Computed values

* CrMg2S8Sc3 (space group R-3m): r²SCAN (remark: without LO-TO splitting) highest Γ-point phonon frequency 380 cm⁻¹
* MnInAlF6 (space group P312): r2SCAN+U (remark: without LO-TO splitting) highest Γ-point phonon frequency 564 cm⁻¹
* CoFe15 (space group Pm-3m): r²SCAN (remark: without LO-TO splitting) highest Γ-point phonon frequency 307 cm⁻¹
* AsPSr2Zn (space group Cmc21): r2SCAN+rVV10 (remark: without LO-TO splitting) highest Γ-point phonon frequency 265 cm⁻¹
* magnesium gallate (MgGa2O4) (space group R3m): r²SCAN (remark: without LO-TO splitting) highest Γ-point phonon frequency 721 cm⁻¹ [measured: MgGa2O4 (alloy, Fd-3m): highest zone-centre phonon = 752.2 cm⁻¹ (Raman)]
* ferrous tetrafluoroborate (Fe(BF4)2) (space group C2/m): r2SCAN+U+rVV10 (remark: without LO-TO splitting) highest Γ-point phonon frequency 1229 cm⁻¹
* NbO4Zr (space group I41md): r²SCAN (remark: has imaginary modes; without LO-TO splitting) highest Γ-point phonon frequency 709 cm⁻¹
* GeO8P2Pb (space group C2/c): r²SCAN (remark: without LO-TO splitting) highest Γ-point phonon frequency 1189 cm⁻¹
* CoO4Zn2 (space group P4122): r2SCAN+U (remark: without LO-TO splitting) highest Γ-point phonon frequency 673 cm⁻¹
* Ca2HfMoO6 (space group P21/c): r2SCAN+U (remark: without LO-TO splitting) highest Γ-point phonon frequency 792 cm⁻¹
* AlGaO4Zn (space group Imma): r²SCAN (remark: without LO-TO splitting) highest Γ-point phonon frequency 741 cm⁻¹
* triclinic WO3 (space group P-1): r²SCAN (remark: without LO-TO splitting) highest Γ-point phonon frequency 1074 cm⁻¹
* Co2MgO8V2 (space group C2/m): r2SCAN+U (remark: without LO-TO splitting) highest Γ-point phonon frequency 850 cm⁻¹
* ZnC4N2H4I2 (space group P21/m): r2SCAN+rVV10 (remark: without LO-TO splitting) highest Γ-point phonon frequency 3185 cm⁻¹
* NdO6SbSr2 (space group P21/c): r²SCAN (remark: without LO-TO splitting) highest Γ-point phonon frequency 718 cm⁻¹
* Zn2Sn2AsP3 (space group C2): r²SCAN (remark: without LO-TO splitting) highest Γ-point phonon frequency 344 cm⁻¹
* Fe3GeZr2 (space group P63/mmc): r²SCAN (remark: without LO-TO splitting) highest Γ-point phonon frequency 311 cm⁻¹
* CrH6O6Rb3 (space group R-3c): r2SCAN+U (remark: has imaginary modes; without LO-TO splitting) highest Γ-point phonon frequency 3787 cm⁻¹
* AgBiLa2S5 (space group Pnma): r²SCAN (remark: without LO-TO splitting) highest Γ-point phonon frequency 306 cm⁻¹
* CaMnO8P2Sr (space group P-1): r2SCAN+U (remark: without LO-TO splitting) highest Γ-point phonon frequency 1138 cm⁻¹
* S2SeSn4Te (space group P2/m): r2SCAN+rVV10 (remark: has imaginary modes; without LO-TO splitting) highest Γ-point phonon frequency 170 cm⁻¹
* BaSe4Y2 (space group Pnma): r2SCAN+rVV10 (remark: without LO-TO splitting) highest Γ-point phonon frequency 230 cm⁻¹
* FeIrO5Sr (space group P-1): PBEsol+U (remark: without LO-TO splitting) highest Γ-point phonon frequency 750 cm⁻¹
* iron orthogermanate (Fe2GeO4) (space group I41/a): r2SCAN+U (remark: without LO-TO splitting) highest Γ-point phonon frequency 739 cm⁻¹ [measured: Fe2GeO4 (Fd-3m): highest zone-centre phonon = 756 cm⁻¹ (Raman)]